Benchmark for C8H8Br2 (P21/c)

Volume: calculated: r2SCAN+rVV10 11.12 Å³/atom | experiment: 12.01 Å³/atom (297 K, diffraction); 11.60 Å³/atom (133 K, diffraction)